Computed values

| Compound | Space group | Case | Functional | Remark | Result | lab value |
|---|---|---|---|---|---|---|
| 15R-silicon carbide | - | (0001) biaxial strain, ε = -0.5% | r²SCAN | - | static dielectric constant ε_0 10 | unstrained SiC (15R, R3m): static permittivity = 9.66 (in the basal plane, 300 K) |
| scotlandite (lead sulfite) | - | (010) biaxial strain, ε = +1.5% | GGA-PBEsol | - | theoretical smallest direct gap 3.225 eV | - |
| ordered Ni3Ga0.5Al0.5 | P4/mmm, tetragonal | at a pressure of 1.5 GPa | GGA-PBE | - | net magnetic moment μ 0.2 Bohr magnetons per atom | - |
| Sn2ZnO3 | Cmm2 | - | DFT-LDA | - | heat of formation -1.4 eV/atom | - |
| Bi2PbSe4 | - | nanosheet, uniaxial strain ε_yy = +1%, y in-plane and ⊥ shortest lattice vector | GGA-PBEsol | - | E_vac − E_CBM 5.1 eV | - |
| PtIn2 | Fm-3m | at 4 GPa | GGA-PBEsol | - | density of electronic states g(E) within roughly 0.2 eV on either side of the Fermi level 0.367 states/eV per atom; mean Fermi velocity ⟨v_F⟩ 11.68 10⁵ m/s | - |
| CuSbPBr | P3m1, trigonal | - | PBE+D3(BJ) | - | heat of formation -0.1 eV/atom | - |
| rutile GeO2 | P42/mnm | +4.5% shear strain between [100] and [001] | GGA-PBEsol | without LO-TO splitting | highest optical phonon frequency at Γ 820 cm-1 | unstrained GeO2 (rutile, P42/mnm): highest zone-centre phonon = 870 cm⁻¹ (B2g Raman) |
| ordered PbTi0.5Hf0.5O3 | Pmm2, orthorhombic | - | GGA-PBE | - | theoretical smallest direct gap 2.320 eV | - |
| ordered Na0.25Li1.75O | Cm, monoclinic | (010) biaxial strain, ε = +0.5% | GGA-PBEsol | - | average volume per atom 9 A^3/atom | - |
| PbGe2SnTe5 | P3m1 | - | MS2 | doubtful | density of electronic states g(E) within roughly 0.2 eV on either side of the Fermi level 0.454 states/eV per atom | - |
| ScPb2BiO6 | Imm2 | - | optB86b-vdW | doubtful | hole effective mass (harmonic mean over directions) 0.950 m0 | - |
| GaCu3N | Pm-3m, cubic | at a pressure of 2.5 GPa | r²SCAN | - | unit cell dimension a 3.915 Å; mass density 7.595 g/cc; average nearest-neighbour interatomic distance 2.119 Å; shortest center-to-vertex distance in the N coordination polyhedron 1.957 Å; longest center-to-vertex distance in the N coordination polyhedron 1.957 Å; change in cell volume -1.778 % | - |
| Cu2ReCl6 | R-3, rhombohedral | - | rSCAN | not the ground state; doubtful | average electron effective mass 1.60 m0 | - |
| bismuth sulfide | R-3m, rhombohedral | - | optB88-vdW | - | average volume per atom 27 A^3/atom | Bi2S3 (Pnma): volume = 25.11 Å³/atom (diffraction) |
| CuCd5O6 | P31m | - | revTPSS | - | net magnetic moment μ 0.1 Bohr magnetons per atom | - |
| MnFe2Pd3Ni6 | Pmm2 | - | PET-OMat-S (machine-learned potential) | - | heat of formation -0.1 eV/atom | - |
| BiSbTe3 | - | nanosheet | PBE+D3(BJ) | - | theoretical smallest direct gap 1.077 eV | - |
| W2MoS5Se | - | sheet, +0.5% uniaxial strain along a shortest lattice vector | GGA-PBE | doubtful | E_vac − E_CBM 4.1 eV | - |
| TaVO5 | P21/m | -1% uniaxial strain along [100] | PET-OMat-S (machine-learned potential) | - | average volume per atom 13 A^3/atom | unstrained TaVO5 (Pnma): volume = 16.19 Å³/atom (diffraction) |
| Ni6CoMn | Pmm2, orthorhombic | uniaxially strained by +2% along [010], zero transverse strain | GGA-PBEsol | - | density of electronic states g(E) within roughly 0.2 eV on either side of the Fermi level 1.198 states/eV per atom; spin polarisation in the vicinity of the Fermi level -57.80 %; highest spin magnetic moment among all atomic sites 3.086 μ_B; E(ε) − E(0) 4.402 meV/atom; σ_uniaxial (tensile > 0) 6.362 GPa | - |
| GaIn3N3As | P3m1, trigonal | - | SevenNet-0 (machine-learned potential) | doubtful: it relaxed to a cell whose proportions differ from the given one's by over 8%; without LO-TO splitting | highest optical phonon frequency at Γ 481 cm-1 | - |
| cubic sodium sulfide | - | (001) biaxial strain, ε = -1.6% | PET-OMat-S (machine-learned potential) | - | lowest Γ-point phonon frequency excluding acoustic modes (imaginary reported as negative) 179.3 cm-1 | - |
| tetragonal PbTiO3 | P4mm | +0.8% uniaxial strain along [110] | HSEsol | - | theoretical electronic band gap 2.8 eV | - |
| ordered NiHf0.5Ti0.5O3 | R3, rhombohedral | (0001) biaxial strain, ε = -1.6% | LDA+U | - | highest spin magnetic moment among all atomic sites 1.691 μ_B | - |
| Hg-1223 (Cu3Ca2Ba2HgO8) | - | (100) biaxial strain, ε = +1.5% | GGA-PBEsol | - | average volume per atom 15 A^3/atom | - |
| BiNbCl | P3m1, trigonal | - | TPSS | doubtful: it includes the strain energy of another functional's geometry | heat of formation -0.4 eV/atom | - |
| ZnAg2 | I4/mmm, tetragonal | - | GGA-PBE | - | theoretical electronic band gap 0.0 eV | - |
| PbCdZn2 | F-43m, cubic | - | LAK | - | heat of formation 0.3 eV/atom | - |
| AgCoP4 | P2_1/c, monoclinic | - | SevenNet-l3i5 (machine-learned potential) | without LO-TO splitting | highest optical phonon frequency at Γ 481 cm-1 | - |
| GeSSe | - | nanosheet | optB88-vdW | doubtful | E_vac − E_CBM 6.2 eV | - |
| InSc2YN4 | P4/mmm, tetragonal | - | MACE-MPA-0 (machine-learned potential) | - | average volume per atom 13 A^3/atom | - |